Simulation summary

Al₃As₂P (P3m1, trigonal), +2% uniaxial strain along [1-100] / hybrid DFT (HSE06) / calculated direct band gap 2.859 eV
As₂S₂Se (R-3m, rhombohedral) / mBJ / calculated direct band gap 1.316 eV
chalcopyrite copper indium disulfide (I-42d, tetragonal), +2% biaxial strain in the (001) plane / N12-SX / calculated direct band gap 1.281 eV / energy relative to the unstrained structure 3.662 meV atom⁻¹ / average in-plane normal stress (+ tensile, − compressive) 1.496 GPa [expt.: unstrained CuInS2 (chalcopyrite, I-42d): band gap 1.55 eV (single crystal, 4.2 K, photoluminescence)]
LaLiSTe (R-3m), +1.5% biaxial strain in the (10-10) plane / BEEF-vdW / calculated direct band gap 2.161 eV
zirconium orthogermanate (Cmmm, orthorhombic), +1.6% biaxial strain in the (010) plane, other dimensions held / DFT (LDA) / calculated direct band gap 1.014 eV
low cristobalite (silicon(IV) oxide), +3% uniaxial strain along [001] / DFT (r2SCAN) / calculated direct band gap 6.285 eV [expt.: unstrained SiO2 (P42/mnm): optical gap 8.75 eV (single crystal, 290 K, optical absorption threshold)]
Cd3BeS3Te (R3m) / evGW0@r²SCAN / calculated direct band gap 2.228 eV
NaO₄Rb₂Tc (I-4, tetragonal) / revPBE0 / calculated direct band gap 2.987 eV
AgCuInGaTe4 (I-4) / HISS+SOC / calculated direct band gap 1.266 eV
AlO₃Pb (P-31m, trigonal), -1% uniaxial strain along [11-20] / hybrid DFT (HSE06) / calculated direct band gap 1.480 eV / energy relative to the unstrained structure 0.839 meV atom⁻¹ / σ (uniaxial, tension positive) -1.824 GPa
KMg₂NaP₂ (P4mm, tetragonal) / N12-SX / calculated direct band gap 2.247 eV
ZnS (P3m1), +3.6% shear strain between [0001] and [1-100] / evGW0@PBEsol / calculated direct band gap 3.468 eV [expt.: unstrained ZnS (zincblende, F-43m): band gap 3.8 eV (direct)]
zinc-blende boron monoarsenide, +3% uniaxial strain along [001], other dimensions held / HISS / calculated direct band gap 4.373 eV / energy relative to the unstrained structure 11.66 meV atom⁻¹ / σ (uniaxial, tension positive) 9.179 GPa [expt.: unstrained BAs (F-43m): smallest direct gap 4.12 eV (298 K, ellipsometry)]
AlGa₂N₄Sc (I-4, tetragonal), on the lattice of ScIn2AlN4 / M06-HF / calculated direct band gap 9.261 eV
ordered Mg₀.₅Cd₀.₅Se (Pmn2₁, orthorhombic) / B3PW91 / calculated direct band gap 2.277 eV
Cs2K2ZnAs2 (R-3m), on the lattice of Cs2K2ZnSb2 / hybrid DFT (HSE06) / calculated direct band gap 1.092 eV
Mg₂STe₄Zn₃ (R3m, rhombohedral), +0.5% biaxial strain in the (11-20) plane / DFT (r2SCAN) / calculated direct band gap 1.706 eV
AgI₂K₂ORb (I4mm, tetragonal) / DD-RSH-CAM / calculated direct band gap 4.857 eV
PNO (P-4) / hybrid DFT (HSE06) / calculated direct band gap 6.140 eV
4H-carborundum, at 2.5 GPa / r²SCAN0 / calculated direct band gap 5.417 eV [expt.: SiC (3C, F-43m) at ambient pressure: smallest direct gap 6.0 eV (298 K)]
MgZnSe2 (I-42d) / DFT (r2SCAN) / calculated direct band gap 2.592 eV
tristrontium aluminate (I4/mmm, tetragonal) / LAK / calculated direct band gap 2.921 eV [expt.: Sr3Al2O6 (Pa-3): band gap 6.3 eV]
GeLaNO₂ (Imma, orthorhombic) / DD-r²SCANH / calculated direct band gap 2.587 eV
ZnPbP2 (I-42d), +3% biaxial strain in the (001) plane / hybrid DFT (HSE06) / calculated direct band gap 0.313 eV / energy relative to the unstrained structure 13.16 meV atom⁻¹ / average in-plane normal stress (+ tensile, − compressive) 2.964 GPa